DFT results

Crystal	Space group	System	expt.	Method	V/N [Å³/atom]
Rb2PdS2	Immm	-0.5% uniaxial strain along [100]	-	PET-MAD-S 1.6 (machine-learned potential)	26.2
SSe2Zn3	P3m1, trigonal	-	-	HSE	22.1
HLaTe2	P21/m, monoclinic	-	-	GGA-PBEsol	28.8
Al2B	P-3m1, trigonal	-	-	HISS	12.6
TaIrRhZn	I-4m2	+0.75% uniaxial strain along [001]	-	HSE	14.6
In4Sc3Si2	P-62m, hexagonal	-	-	r²SCAN	21.1
Hg6MgSe5Te2	R3m, rhombohedral	-	-	vdW-DF-cx	31.5
HfNb2P4W	Pmm2, orthorhombic	-	-	r²SCAN	16.0
AgSc2Zr2	I4/mmm, tetragonal	-	-	SevenNet-0 (machine-learned potential)	22.6
Cd2ScZn	F-43m, cubic	-	-	MS2	18.8
AgSbSn	F-43m, cubic	+1.5% uniaxial strain along [001]	-	r²SCAN	26.4
CoRhTaZn	I-4m2, tetragonal	at 20 GPa	-	PET-MAD-S 1.6 (machine-learned potential)	12.6
ullmannite-type IrSbSe	P213	-	-	PET-OMAD-S (machine-learned potential)	19.7
Al3As2P	I-4m2, tetragonal	+1% biaxial strain in the (001) plane	-	r²SCAN	22.3
Cr2Co	Fd-3m	-	-	GGA-PBEsol	11.1
Hg7S2Se3Te2	R3m, rhombohedral	-	-	PET-MAD-S 1.6+D3(BJ) (machine-learned potential)	29.7
Al3Ca4GaO10	C2/m, monoclinic	-	-	HSE	11.7
wurtz-stannite Cu2S4SiZn	-	+2.25% uniaxial strain along [001]	unstrained Cu2S4SiZn (Pmn21): volume 18.26 Å³/atom (296 K, diffraction)	PET-MAD-S 1.6 (machine-learned potential)	18.1
La2Mn2O3Se2	I4/mmm, tetragonal	-	-	HSE	18.1
CoNi2RuSi8	P4/mmm, tetragonal	-	-	BLYP	14.7
Ca2O2Cl3	C2/m	-3% uniaxial strain along [100]	-	HSE	22.8
Ca2MgTe3	P-3m1, trigonal	-	-	PET-OMAD-S (machine-learned potential)	29.2
chalcopyrite N2SiZn	-	-2% biaxial strain in the (110) plane	-	HISS	9.8
Al2AsGa2P2Sb	Pmm2, orthorhombic	-	-	PET-OMAD-S (machine-learned potential)	22.8
MgZnTe2	Pmc21	-	-	CHGNet 0.3.0 (machine-learned potential)	31.8
SrWF6	P312	-	-	r2SCAN+SOC	17.0
Mo3N	P6322, hexagonal	-	-	TM	13.1
BeHMgP	P3m1, trigonal	-	-	GGA-PBEsol	11.8
Br6MgSn	R-3, rhombohedral	-3% biaxial strain in the (0001) plane	-	HISS+SOC	27.4
Ag4AsBiK2	Pmm2, orthorhombic	-	-	PET-MAD-S 1.6 (machine-learned potential)	27.8
Br4CsF4Fr3	Amm2, orthorhombic	-	-	GGA-PBEsol	31.3
In2MgSr	Fm-3m, cubic	-	-	r²SCAN	27.6